r2SCAN+D4 gives chalcopyrite MgSiP2 an average electronic part of the relative permittivity of 7.714 and a long-wavelength refractive index n∞ averaged over polarisation directions of 2.777. Measurements on MgSiP2 (I-42d) find an electronic permittivity of 7.622 (single crystal, along c, ellipsometry). EV93 predicts that ZnAl2Se4 [P-42m, No. 111] (under uniaxial strain of -0.75% in the [110] direction) has an average electronic part of the relative permittivity of 5.756 and a long-wavelength refractive index n∞ averaged over polarisation directions of 2.399. PBEsol predicts that Na2CuAsS4 [I-42m, No. 121] (remark: doubtful) has an average electronic part of the relative permittivity of 7.550 and a long-wavelength refractive index n∞ averaged over polarisation directions of 2.748. r2SCAN predicts that ZnTiF6 [Fm-3m, No. 225] (+1.5% equibiaxial strain in (001)) has an average electronic part of the relative permittivity of 2.352, a long-wavelength refractive index n∞ averaged over polarisation directions of 1.534 and a refractive index difference ne − no of -0.003.